Computed values

formula; space group; case; experiment; functional; remark; result
RbSe3Cl; R3m; -; -; r2SCAN; doubtful; hole effective mass (harmonic mean over directions) 1.949 m₀
InGaNSb; No. 160; -; -; vdW-DF-cx; -; average volume per atom 22.2 A^3/atom
Sc2C; R-3m; -; -; PBEsol; -; "density of states N(E) averaged over approximately E_F ± 0.2 eV 0.823 states/eV per atom; mean Fermi speed 1.885 10⁵ m/s; free-carrier plasma energy averaged over all directions 2.327 eV; basal-plane Drude plasma energy ħω_p 2.746 eV; Drude plasma frequency for light polarized along c 1.080 eV; mean ρ_0 × λ over crystal directions 18.33 10⁻¹⁶ Ω m²"
rock-salt ZrN; Fm-3m; -; band gap = 0 eV (a metal, no gap); RPBE; -; calculated band gap 0.00 eV
berndtite (SnS2); No. 164; under biaxial strain of -0.75% in the (0001) plane; unstrained SnS2 (hexagonal, P-3m1): a = 3.638, c = 5.88 Å; PBE+D3(BJ); -; "lattice parameter a 3.640 Å; mean distance to the closest neighbouring atom 2.575 Å; minimum first-shell distance around Sn 2.575 Å; maximum first-shell Sn–neighbour separation r_max 2.575 Å"
cubic ZnS; -; [111] axis strained uniaxially by +1.5%; "unstrained ZnS (sphalerite, F-43m): electron mobility = 180 cm²/(V s) (298 K); unstrained ZnS (β, zincblende, F-43m): hole mobility = 10 cm²/(V s)"; PBEsol on HSE06 bands with spin–orbit coupling; -; "orientation-averaged electron mobility at room temperature 447.3 cm²/Vs; longitudinal electron mobility (parallel to stress, 300 K) 466.1 cm²/Vs; average electron mobility perpendicular to the stress at room temperature 438.0 cm²/Vs; 300 K hole mobility μ_p, avg. over crystal directions 51.10 cm²/Vs; hole mobility along the stress direction at room temperature 28.30 cm²/Vs; average μ_h normal to the stress axis at room temperature 62.51 cm²/Vs"
gamma-TiAl; P4/mmm; -; -; PBE; -; "density of states N(E) averaged over approximately E_F ± 0.2 eV 0.895 states/eV per atom; mean Fermi speed 3.704 10⁵ m/s; free-carrier plasma energy averaged over all directions 4.896 eV; basal-plane Drude plasma energy ħω_p 5.059 eV; Drude plasma frequency for light polarized along c 4.551 eV; mean ρ_0 × λ over crystal directions 8.769 10⁻¹⁶ Ω m²"
TaCoNiAl; No. 99; -; -; PBE; doubtful: it includes the strain energy of another functional's geometry; E_f -0.39 eV atom⁻¹
B19 TiPt; Pmma; -; -; PBEsol; -; wavenumber of the lowest-lying optical phonon at the Brillouin zone centre (negative if imaginary) 71.08 cm⁻¹
ZnO; No. 216; -; ZnO (P63mc): volume = 11.90 Å³/atom (293 K, diffraction); SCAN; -; average volume per atom 11.8 A^3/atom
δ-HfN; -; -; -; r2SCAN; -; "λ_e-ph 0.965; electron mean free path λ (300 K) 4.343 nm"
V; No. 229; [001] axis strained uniaxially by +0.5%; unstrained V (Im-3m): plasma energy = 4.92 eV (from infrared Drude fit, optical), plasma energy = 4.9 eV (295 K, Drude fit); PBEsol; -; "density of states N(E) averaged over approximately E_F ± 0.2 eV 1.710 states/eV per atom; mean Fermi speed 4.091 10⁵ m/s; free-carrier plasma energy averaged over all directions 8.402 eV; basal-plane Drude plasma energy ħω_p 8.419 eV; Drude plasma frequency for light polarized along c 8.368 eV; mean ρ_0 × λ over crystal directions 3.383 10⁻¹⁶ Ω m²"